Formula & Symmetry & experimental value & Theory & Remark & Result \\
\hline
KSi2P3 & No. 15 & - & rVV10 & - & E_f -0.4 eV atom⁻¹ \\
gadolinium rhodium silicide (GdRh2Si2) & No. 139 & - & PBE+D3 & - & compressional wave velocity v_p 5.86 km/s; speed of sound (shear) 3.38 km/s; characteristic Debye temperature Θ 441 K \\
YbAl2 & Fd-3m & a = 7.877 Å (Cu2Mg type) & B3LYP & - & unit cell dimension a 8.030 Å \\
strontium cadmium antimonide (SrCd2Sb2) & No. 164 & - & r2SCANh & - & calculated E_g 0.8 eV \\
MnIrSn & F-43m & - & MS2 & - & spin moment per Mn atom 3.76 μ_B \\
half-Heusler TiCoSb & F-43m & - & HSEsol & - & total magnetic moment per atom 0.0 μ_B/atom \\
dithallium tritelluride & No. 9 & Tl2Te3 (C2/c): formation enthalpy = -90.2 kJ/mol (at 298 K, by electromotive force measurements) & revPBE+D3 & D3 may have made this false & E_f -0.2 eV atom⁻¹ \\
KF & Fm-3m & highest zone-centre phonon = 185.8 cm⁻¹ & r2SCAN & without LO-TO splitting & maximum zone-center phonon frequency (no LO-TO splitting) 193 1/cm \\
Ruddlesden-Popper distrontium titanate & - & - & PBE+D3 & of the electrons alone, at long wavelengths & index of refraction 2.23; optical anisotropy Δn 0.0677 \\
V6O13 & C2/m & - & vdW-DF2 & - & spin moment per V atom 0.77 μ_B; spin moment per O atom 0.11 μ_B \\
half-Heusler LuPtBi & F-43m & - & r2SCAN+rVV10 & - & energy of cohesion 5.51 eV atom⁻¹ \\
portlandite (hydrated lime) & - & bulk modulus = 32.4 GPa (trigonal portlandite (brucite group), single crystal, Brillouin spectroscopy) & PBEsol, Reuss's bound, as under hydrostatic pressure & - & bulk modulus B 35 GPa \\
CsBa2SnS4Cl & No. 14 & - & rVV10 & - & calculated smallest direct band-gap energy E_g,dir 2.36 eV \\
tetragonal barium dioxide & - & refractive index = 1.85 (at 589 nm, greatest principal value) & BLYP & of the electrons alone, at long wavelengths & index of refraction 1.84; optical anisotropy Δn 0.0603 \\
gallium(III) phosphide & - & C44 = 70.3 GPa (quoted from Yogurtcu et al. 1981) & revPBE & - & second-order elastic constant C33 120 GPa; second-order elastic constant C44 62.9 GPa; second-order elastic constant C66 62.9 GPa \\
cubic rubidium hexabromotellurate(IV) & - & - & HSE06 & - & average volume per atom 37 A^3/atom \\
rock-salt vanadium mononitride & No. 225 & a = 4.128 Å (NaCl type) & BLYP & - & unit cell dimension a 4.179 Å \\
GdMnO3 & Pnma & a = 5.318, b = 5.866, c = 7.431 Å (orthorhombic distorted perovskite (Pbnm), single crystal, Pbnm setting, on the paper's own axes) & optB86b-vdW & - & unit cell dimension a 5.639 Å; unit cell dimension b 7.596 Å; cell parameter along the c axis 5.311 Å \\
Er & P63/mmc & volume = 30.50 Å³/atom (43 K, diffraction) & r2SCAN+rVV10 & - & average volume per atom 31 A^3/atom \\
L21 Ni2NbSn & - & - & HSEsol & - & E_f -0.3 eV atom⁻¹ \\
L12 Zr3Al & - & - & PBE+D3 & - & spin moment per Zr atom 0.00 μ_B \\
dipotassium disilicate & No. 9 & - & HSE06 & - & calculated smallest direct band-gap energy E_g,dir 6.08 eV \\
manganese tetraboride & No. 14 & - & LAK & - & spin moment per Mn atom 0.88 μ_B \\
bixbyite In2O3 & Ia-3 & - & MS2 & - & second-order elastic constant C33 242 GPa; second-order elastic constant C44 60.5 GPa; second-order elastic constant C66 60.5 GPa \\